Calculated properties

formula & space group & functional & aggregate shear modulus [GPa] & aggregate Young's modulus [GPa] & ν (polycrystalline) & elastic stiffness coefficient c$_{11}$ [GPa] & elastic stiffness coefficient c$_{12}$ [GPa] & elastic stiffness coefficient c$_{13}$ [GPa] & experiment \\
\hline
MoB-type BW & - & HSE06+D3 & 255 & 629 & 0.236 & 670 & 259 & 256 & BW (β, orthorhombic Bf CrB-type, Cmcm): Young's modulus 608 GPa \\
La$_3$S$_4$ & I-43d & revTPSS & 35.0 & 91.8 & 0.313 & 128 & 58.2 & 58.2 & - \\
gamma'-CMo & P6$_3$/mmc & DFT (PBE) & 139 & 366 & 0.318 & 512 & 158 & 308 & CMo (hexagonal): Poisson's ratio 0.204 \\
sillenite Bi$_{12}$O$_{20}$Ti & - & vdW-DF-cx & 34.2 & 86.9 & 0.269 & 130 & 29.3 & 29.3 & C11 125 GPa (295 K), C12 26 GPa (295 K, piezoelectric resonance) \\
KI & Fm-3m & HSEsol & 6.33 & 16.2 & 0.279 & 29.6 & 3.5 & 3.5 & shear modulus 6.21 GPa, Young's modulus 15 GPa (polycrystal, 298 K), Poisson's ratio 0.3, C11 26.7 GPa (single crystal, 293 K, ultrasonic), C12 4.5 GPa (295 K) \\
orthorhombic CsPbBr3 & Pnma & r2SCAN+D4 & 7.09 & 19.0 & 0.337 & 30.4 & 12.8 & 18.3 & Young's modulus 15.8 GPa \\
alpha-AlBO$_4$Pb & - & r2SCANh & 55.5 & 138 & 0.244 & 91.3 & 39.3 & 85.6 & - \\
hexagonal La$_2$O$_3$ & P-3m1 & PBE+D3 & 41.7 & 112 & 0.343 & 206 & 124 & 82.4 & - \\
diopside (CaMgO$_6$Si$_2$) & C2/c & MS2 & 72.0 & 179 & 0.240 & 212 & 75.3 & 60.1 & shear modulus 73 GPa (powder, ultrasonic interferometry), Young's modulus 170 GPa (diopside, sintered bioceramic), Poisson's ratio 0.26 (diopside, isotropic mean value for mineral) \\
rutile GeO2 & P42/mnm & HSE06 hybrid DFT & 150 & 376 & 0.253 & 330 & 182 & 184 & shear modulus 150 GPa (tetragonal), Young's modulus 378 GPa (tetragonal, isotropic average), Poisson's ratio 0.26 (tetragonal), C11 337.2 GPa (single crystal, ultrasonics), C12 188.2 GPa (single crystal, ultrasonics), C13 187.4 GPa (single crystal, ultrasonics) \\
sodium bromate & No. 198 & B3LYP & 16.5 & 41.0 & 0.244 & 49.3 & 15.4 & 15.4 & shear modulus 16.68 GPa (cubic, single crystal, 298 K, Hill average of single-crystal constants, adiabatic, ultrasonic pulse), Poisson's ratio 0.263 (cubic, single crystal, 300 K, Hill average of single-crystal constants, adiabatic, ultrasonic pulse), C11 54.5 GPa (cubic, single crystal, 298 K), C12 19.1 GPa (cubic, single crystal, 298 K) \\
Li & Im-3m & BLYP & 4.33 & 11.8 & 0.358 & 14.8 & 13.3 & 13.3 & shear modulus 4.2 GPa (β (bcc, A2)), Young's modulus 11.7 GPa (bcc), Poisson's ratio 0.35 (298 K, Hill average of elastic constants measured by nanoindentation), C11 13.4 GPa (bcc, single crystal), C12 11.4 GPa (bcc, 298 K) \\
dolomite (C$_2$CaMgO$_6$) & - & HSEsol & 48.8 & 126 & 0.292 & 217 & 74.0 & 63.5 & shear modulus 45 GPa (dolomite, isotropic polycrystalline average), Young's modulus 116.6 GPa (dolomite), Poisson's ratio 0.295 (dolomite), C11 206 GPa (Brillouin scattering), C12 68.5 GPa (Brillouin scattering), C13 57.4 GPa (dolomite, 298 K) \\
BaF$_4$Mn & Cmc2$_1$ & vdW-DF-cx & 21.4 & 56.7 & 0.325 & 133 & 40.1 & 56.6 & - \\
chalcopyrite CdSnAs2 & I-42d & RPBE & 22.1 & 56.4 & 0.277 & 61.9 & 32.0 & 32.6 & Young's modulus 75 GPa \\
alpha-Bi$_2$Se$_3$ & - & DFT (PBEsol) & 20.4 & 50.3 & 0.230 & 82.6 & 23.1 & 18.0 & Bi2Se3 (R-3m): Young's modulus 110.2 GPa (Se-deficient, Bi-rich, c-axis-oriented film on InP(111), nanoindentation) \\